{"formula": "rhombohedral YSc2InN4", "sg": "R-3m", "xc": "GGA-PBEsol", "shear modulus (Hill average) [GPa]": 120.0, "Young's modulus (Hill average) [GPa]": 297.8, "elastic constant C11 [GPa]": 370.9, "elastic constant C12 [GPa]": 109.0, "elastic constant C13 [GPa]": 98.68}
{"formula": "tetragonal Bi2O2Se", "sg": "I4/mmm", "case": "+1.5% uniaxial strain along [001]", "xc": "PET-OMat-S (machine-learned potential)", "remark": "without LO-TO splitting", "highest zone-center phonon frequency [cm-1]": 414}
{"formula": "monoclinic ordered TiSi0.5Ge0.5", "sg": "P2/m", "case": "+3% biaxial strain in the (001) plane", "xc": "GGA-PBEsol", "remark": "without LO-TO splitting", "highest zone-center phonon frequency [cm-1]": 322}
{"formula": "trigonal MgCd5Se3Te3", "sg": "P3m1", "case": "+0.5% uniaxial strain along [0001]", "xc": "PET-OMAD-S (machine-learned potential)", "volume [Å³/atom]": 31}
{"formula": "monoclinic HfZr2O6", "sg": "C2", "xc": "PW91", "mean electron effective mass [m_e]": 0.64}
{"formula": "tetragonal YBaCuRuO5", "sg": "P4mm", "case": "-0.8% biaxial strain in the (001) plane", "xc": "GGA-PBEsol", "remark": "doubtful", "largest spin moment on one atom [μB]": 0.211}
{"formula": "lautite (CuAsS)", "sg": "Pnma", "xc": "PET-OMAD-S (machine-learned potential)", "volume [Å³/atom]": 19, "measured": "volume 19.37 Å³/atom (diffraction)"}
{"formula": "BN", "case": "sheet", "xc": "GGA-PBE", "mean in-plane Young's modulus of the sheet [N/m]": 274.2}